Calculated properties

formula  symmetry  case  theory  remark  calculated bandgap [eV]  expt.
ZrO₂  P4₂/nmc  -  HSE06 hybrid DFT  -  5.73  band gap 5.8 eV (tetragonal)
Zn5HgTe6  P3m1  -  BLYP  -  0.67  -
SnS₂  I4̄2d  -  PBEsol+SOC  -  1.84  SnS2 (P-3m1): band gap 2.2 eV (n-type)
Na₂TeO  P31m  -  DFT (PBE)  doubtful: the gap is so narrow that the bands may be crossed or inverted  0.12  -
Cu2O  Pn-3m  -  HSE06 hybrid DFT  -  2.08  band gap 2.1 eV (direct)
Ba3Au2  R-3  -2% biaxial strain in the (0001) plane  r2SCAN+SOC  -  0.00  -
18R-ZnS  R3m  -0.5% uniaxial deformation along [0001]  WC  -  2.37  unstrained ZnS (β (cubic)): band gap 3.6 eV (direct)
Hf2Nb3  Fmmm  -0.75% biaxial strain in the (100) plane  DFT-LDA  -  0.00  -
LaLuSi₂O₇  C2  -  HSE06@PBE  -  6.67  -
PI₃  P6₃  -  r2SCAN+D3(BJ)  -  2.23  -
smithsonite (ZnCO₃)  R3̄c  +1.5% (0001) biaxial strain, out-of-plane dimension fixed  WC  -  3.73  -
ZrSi₂O₆  C222  -3% uniaxial deformation along [010]  HSE06@PBE  -  6.76  -
ordered In₁.₅Al₀.₅O₃  R3  -  HSE06@PBE  -  3.31  -
Zn3S2Se  P3m1  at 1.5 GPa  GW (G₀W₀@PBE)  -  2.51  -
SrBi2TiO6  P4/mmm  -  HSE06 hybrid DFT  -  0.00  -
BaSnS₂  P2₁/c  +1% uniaxial deformation along [010]  r2SCAN meta-GGA  -  1.94  unstrained BaSnS2 (monoclinic, P21/c): band gap 2.4 eV
V₃C₂F  P4̄m2  under biaxial strain of +2.4% in the (001) plane  PBE+U  -  0.00  -
Ag₅PS₄Cl₂  Amm2  -  HSE06@PBE  -  2.60  band gap 2.71 eV (powder, UV-vis-NIR diffuse reflectance)
In₃PAsSb  Pm  -  HSE06 hybrid DFT  doubtful: the step to a band edge, which was taken from another method's bands, may not hold here  0.00  -
TiSnS4  P-3m1  +0.8% biaxial strain in the (0001) plane  GW (G₀W₀@PBE)  -  1.11  -
ordered ZnSe₀.₄Te₀.₆  I4̄m2  +3% strain along [001], no Poisson relaxation  DFT (PBE)  -  0.74  -
WSSe  -  2D sheet  PBE0@PBE  -  3.04  -
Cu₃AuBr₄  I4/mmm  -  PBE+D3  -  0.00  -
Zn₄Sn₂SiGeN₈  P1  -  PBE0@PBE  -  3.04  -
PbCdTe₂  P6̄m2  -  r2SCAN+rVV10  -  0.00  -
In2AlN2Sb  I-4m2  -  HSE06 hybrid DFT  -  0.00  -
ordered Ga₀.₅In₀.₅N  C2/m  -  GW (G₀W₀@PBE)  -  0.92  Ga0.5In0.5N (alloy, wurtzite, P63mc): band gap 1.75 eV (film, 295 K, optical absorption)
2H-SiC  P6₃mc  -1.5% strain along [0001], no Poisson relaxation  GW (G₀W₀@PBE)  -  3.15  unstrained SiC (P63mc): band gap 3.33 eV (optical)
pyrargyrite (Ag3SbS3)  R3c  -  r2SCAN meta-GGA  -  1.12  band gap 1.77 eV (single crystal, thermal gap from intrinsic conductivity, conductivity vs temperature)
Y2InN3  C2/c  -  HSE06@PBE  -  2.43  -
HfTiZr₂O₈  I4̄2m  -  HSE03  -  4.82  -
GaAl₂Sb₃  Imm2  +2% uniaxial deformation along [010]  r2SCAN meta-GGA  -  0.96  -